Simulation summary

crystal  symmetry  case  measured  method  result
Sr₂ThF₈  I4/mmm, no. 139  -  -  PBE0  calculated band gap 9.80 eV
K5Au4O8F  P4/m  -  -  r2SCAN meta-GGA  calculated band gap 1.86 eV
FeAuF5  P-1  -  -  r²SCAN+U  largest atomic moment 4.03 μB; magnetisation 0.00 T; lead of parallel spins over the best other order -26 meV per magnetic atom
Ta2AlC MAX phase  P63/mmc  -  density 11.46 g/cm³  r2SCAN meta-GGA  density 11.67 g/cm³; energy above competing phases 5 meV/atom; cohesive energy 7.37 eV/atom; states at Fermi level 0.31 per eV per atom
Ba$_{3}$TaVO$_{8}$  No. 160  -  -  r2SCAN meta-GGA  formation energy -3.19 eV/atom
YCuAs2  P21/m  -  -  r2SCAN meta-GGA  bulk modulus 92 GPa
copper(II) hexafluorotitanate  No. 14  -  -  r²SCAN+U  largest atomic moment 0.73 μB; magnetisation 0.00 T; size of the spin polarisation at Fermi level 0.0 %; lead of parallel spins over the best other order -52 meV per magnetic atom
GaSi$_{2}$Se  No. 164  -  -  HSE06 hybrid DFT  calculated least direct gap 1.66 eV
TlICl$_{4}$  No. 2  -  -  r2SCAN meta-GGA  magnetic moment 0.00 μB/atom
LiAgF4  I4/mcm  -  -  r2SCAN meta-GGA  density 4.51 g/cm³; energy above competing phases 32 meV/atom; cohesive energy 3.18 eV/atom
YCu2  Imma  (011) surface  -  r2SCAN meta-GGA  surface energy 1.19 J/m2
Na$_{4}$WO$_{5}$  No. 15  -  -  DFT (PBE)  magnetic moment 0.00 μB/atom
NaLiTe  No. 62  -  -  r2SCAN meta-GGA  density 3.56 g/cm³; energy above competing phases -15 meV/atom; cohesive energy 2.82 eV/atom
ordered Mg$_{0.25}$Hg$_{0.75}$Se  No. 115  -  -  r²SCAN+rVV10  bulk modulus 52 GPa
ZnInAlTe$_{4}$  No. 82  -  -  r²SCAN+rVV10  volume 32.1 Å³/atom
Mn$_{4}$GeAs$_{3}$  No. 25  -  -  r2SCAN meta-GGA  formation energy -0.37 eV/atom
Sc6BeP  P21/m  -  -  r2SCAN meta-GGA  density 3.07 g/cm³; energy above competing phases 61 meV/atom; cohesive energy 4.34 eV/atom; states at Fermi level 0.68 per eV per atom
cesium nickel chloride  No. 194  -  -  r2SCAN meta-GGA  density 3.68 g/cm³; energy above competing phases -57 meV/atom; cohesive energy 3.46 eV/atom
base-centered orthorhombic (BCO) nitinol  -  -  TiNi (phase not stated): shear modulus 27 GPa (parent (austenite) phase); TiNi (phase not stated): Young's modulus 82 GPa (shape memory alloy, 49-51 at.% Ni)  DFT (PBE)  shear modulus 41 GPa; Young's modulus 112 GPa
Li$_{2}$Lu$_{4}$O$_{7}$  No. 15  -  -  r2SCAN meta-GGA  formation energy -3.43 eV/atom
Na$_{2}$HgS$_{2}$  No. 12  -  -  r2SCAN meta-GGA  density 4.09 g/cm³; energy above competing phases 16 meV/atom; cohesive energy 2.62 eV/atom
RbFe2Cl2F5  P4/mbm  -  -  r²SCAN+rVV10  formation energy -2.38 eV/atom
LaNi2SbO6  P63/m  -  -  PET-OMat, harmonic (on a structure that the potential relaxed and DFT didn't)  lowest optical phonon at Γ (negative if imaginary) by a learned potential 51 cm⁻¹; highest phonon at Γ without the LO shift by a learned potential 652 cm⁻¹; lowest phonon among the waves that double the cell (negative if imaginary) by a learned potential 33 cm⁻¹; most imaginary phonon (negative, or 0 if there is none) by a learned potential 0 cm⁻¹; top of the phonon spectrum by a learned potential 654 cm⁻¹; mean phonon frequency by a learned potential 332 cm⁻¹
CsTiI3  P63/mmc  -  -  r²SCAN+rVV10  density 4.80 g/cm³; energy above competing phases -38 meV/atom; cohesive energy 3.32 eV/atom
Be$_{5}$BCN$_{3}$  No. 187  -  -  HSE06 hybrid DFT  formation energy -0.88 eV/atom
BaFe2O4  P6322  -  BaFe2O4 (Cmc21): volume 15.47 Å³/atom (diffraction)  DFT (PBE)  volume 16.2 Å³/atom
SnSiP2  I-42d  -  -  HSE06 hybrid DFT  calculated band gap 0.00 eV
CsPtO$_{3}$  No. 194  -  -  vdW-DF3-opt2  magnetic moment 0.00 μB/atom
FeNF3  I41md  -  -  r²SCAN+U  density 3.00 g/cm³
RbKSe  No. 216  -  -  G0W0 with the Bethe-Salpeter equation (from r²SCAN)  energy of the lowest direct exciton by G0W0 and the Bethe-Salpeter equation 3.51 eV; calculated binding energy of the exciton that the optical gap counts 0.57 eV
CuMnO(SO$_{4}$)  No. 15  -  -  r2SCAN meta-GGA  formation energy -1.41 eV/atom
CaTi$_{2}$O$_{4}$  No. 63  compare: mixture  -  BEEF-vdW against the same mixture  energy in BEEF-vdW above the mixture of its competing phases 28 meV per atom